beta-TeO2 in Pbca, 2D sheet, 2 monolayers by HSE06@PBE → calculated electronic band gap 3.40 eV; vs experiment: TeO2 (Pbca): band gap 3.66 eV (nanostructure, 2 layers, scanning tunnelling spectroscopy)
TiZrO4 in C2 by PBEsol → calculated electronic band gap 2.53 eV; vs experiment: TiZrO4 (alloy, Pbcn): band gap 3.65 eV (diffuse reflectance at room temperature)